Computed values

Within r2SCAN+rVV10, cubic Si4GeC3 in P-43m (remark: doubtful) is found to have an electronic DOS in a window of about ±0.4 eV centered on the Fermi energy of 0.077 states/eV per atom.
Mercury substituting for phosphorus in a sheet of MgP2SnS6 (site fraction 1/6) was studied in rSCAN (remark: doubtful: it includes the strain energy of another functional's geometry), where its substitutional energy equals 2.57 eV.
NiPd3 in Pm-3m was studied in GGA-PBE (remark: doubtful), where its magnetic moment equals 0.39 μB per atom.
Within SCAN, a neutral P vacancy (site 2 of 4) in In5P4As in Cm (30-atom cell) (remark: doubtful) is found to have a net spin magnetic moment per cell of 0.333 μ_B and a max. atomic spin moment m_s of 0.034 μ_B.
Within PBE+D3(BJ), a sheet of HfSTe in C2/m (1 layer) is found to have a cleavage energy E_cl of 0.42 J/m^2.
Within BLYP, a slab model of the (110) surface of cobalt disilicide (CoSi2) (approx. thickness 8 Å, Cu instead of the outermost Si) (remark: doubtful) is found to have an E_vac − E_F of 4.14 eV.
Within r2SCAN+rVV10, the (100) surface of TiMo2RuN2 in Imm2 (4.2 Å film) (remark: doubtful: it includes the strain energy of another functional's geometry) is found to have a specific surface energy of 2.13 J/m^2.
Within r2SCAN+rVV10, orthorhombic Cs4Ag3AuO4 in Fmm2 is found to have a mean atomic volume of 26.2 Å³ per atom.
Within r²SCAN, arsenic substituting for silicon in antifluorite magnesium silicide (site fraction 1/8) is found to have a lattice parameter along the a axis of 6.327 angstrom, an average of the 8 shortest interatomic distances from the doping site of 2.816 angstrom and a volumetric strain based on volume per atom of -0.057 %.
A (1 0 0) slab of monoclinic Mg3Zn2O5 in C2/m (film thickness 8.6 Å) was studied in GGA-PBE, where its E_vac − E_CBM equals 3.78 eV.
A sheet of 6R-PbI2 in R-3m (3 layers) was studied in HSE06@PBE, where its computed E_gap equals 2.98 eV. Experimentally, PbI2 (P63mc) has an optical gap of 2.58 eV (nanostructure, 3 layers, 3 nm, 4 K, exciton photoluminescence peak wavelength).
Neutral gallium on the indium site (site 4 of 4) in trigonal In4GaAlN6 in P3m1 (36-site supercell) was studied in HSE06@PBE, where its computed widest band gap in the vicinity of the Fermi level equals 1.393 eV and its computed gap between the highest occupied and lowest unoccupied levels equals 1.393 eV.